Calculated properties

r2SCAN gives trigonal Cd3ZnSe3Te (P3m1, No. 156) (remark: doubtful) a c-axis κ_lat at 300 K of 5.766 W m-1 K-1.
PBEsol gives hexagonal aluminium nitride (AlN) (P6_3/mmc, No. 194) (remark: without LO-TO splitting) a top zone-centre optical mode of 786 cm-1. Experiment gives AlN (F-43m) a highest zone-centre phonon of 646 cm⁻¹ (film, infrared spectroscopic ellipsometry).
PBEsol predicts that triclinic ZnZrPbO5 (P-1, No. 2) has a volume of 12.8 A^3/atom.
r2SCAN predicts that cubic MgZrFe4 (F-43m, No. 216) has a lowest zone-centre optic mode frequency (negative when imaginary) of 124.3 cm-1.
PBEsol gives tetragonal ordered Ti0.5Zr0.5Cu (P4mm, No. 99) (using the HfZrCu2 cell parameters) a lowest zone-centre optic mode frequency (negative when imaginary) of 137.8 cm-1.
WC predicts that monoclinic Cu2ZnGeSe3Te (Cm, No. 8) (remark: doubtful: it includes the strain energy of another functional's geometry) has a heat of formation of -0.28 eV per atom.
PBEsol gives tetragonal HfAu4 (I4/m, No. 87) a bulk modulus K of 177 GPa.
HSE06 predicts that InTe (Immm) has a volume of 29.9 A^3/atom. Measurements on InTe (Fm-3m) find a volume of 29.22 Å³/atom (diffraction).
PBEsol predicts that tetragonal Rh4Ga3Ge (P4/mmm, No. 123) has a D_calc of 10.59 g/cm^3, an average nearest-neighbor distance ⟨dNN⟩ of 2.600 Å, a lattice parameter a of 2.930 Å, a lattice constant c of 12.66 Å and an average first-shell bond length around the Rh site of 2.718 Å.
r2SCAN+SOC gives WV2C2 (R-3m) a D(E) averaged from about 0.2 eV below to about 0.2 eV above EF of 0.712 states/eV per atom.
LDA predicts that orthorhombic InAl2NP2 (Imm2, No. 44) (biaxially strained by +3% in the (001) plane) has a calculated band gap of 0.91 eV.
HSE06 gives orthorhombic TaWMo4 (Cmmm, No. 65) (biaxially strained by -3% in the (010) plane) a D(E) averaged from about 0.2 eV below to about 0.2 eV above EF of 0.377 states/eV per atom, a strain energy per atom of 55.94 meV atom⁻¹ and an average of the two in-plane principal stresses (tension taken as positive) of -18.56 GPa.
MACE-MPA-0 (machine-learned potential) gives monoclinic Rh3Cu6In2Sn (C2/m, No. 12) a bulk modulus K of 142 GPa.
PET-OMat-S (machine-learned potential) predicts that CaLaPd2As2 (P-3m1) (+2.4% uniaxial strain along [11-20]) has a volume of 22.4 A^3/atom.
LDA gives tetragonal Y3Ir2Zn (P4/mmm, No. 123) a volume of 19.6 A^3/atom.
TASK predicts that LiLu2AuO2Te2 (P-4m2) has a me* of 0.67 m_e.
PBEsol predicts that rhombohedral ScGaZnO4 (R3m, No. 160) (biaxially strained by -0.75% in the (0001) plane) has a static relative permittivity of 15.6.
PET-OMat-S (machine-learned potential) gives BaSrZnP2 (Cmc21) a volume of 27.5 A^3/atom.
SevenNet-l3i5 (machine-learned potential) predicts that Sb2Ga2S5Se (C2) has a modulus of rigidity (Hill average) of 8.24 GPa, an E_VRH of 20.63 GPa, a Poisson's ratio from the Hill-averaged bulk and shear moduli of 0.252, a longitudinal wave velocity of the polycrystalline aggregate of 2.542 km/s, a transverse acoustic velocity vT in polycrystalline form of 1.464 km/s and a θD from elastic constants of 161.6 K.
HSE06 predicts that monoclinic Ca2Cu4Te3Se (Cm, No. 8) has a heat of formation of -0.87 eV per atom.
PBEsol predicts that WTiSi2 (Imm2) has a volume of 14.4 A^3/atom.
LDA gives cubic SrCaAuAs (F-43m, No. 216) a Poisson's ratio from the Hill-averaged bulk and shear moduli of 0.273, a longitudinal wave velocity of the polycrystalline aggregate of 3.784 km/s, a transverse acoustic velocity vT in polycrystalline form of 2.114 km/s and a θD from elastic constants of 244.1 K.
r2SCAN predicts that tetragonal CaMgAu2 (P4/mmm, No. 123) has a volume of 20.5 A^3/atom.
PBEsol predicts that tetragonal AgCd2AlTe4 (I-42m, No. 121) (pressurized to 3 GPa) (remark: doubtful) has a mean electronic dielectric constant ε∞ of 8.880 and a polarization-averaged long-wavelength refractive index of 2.980.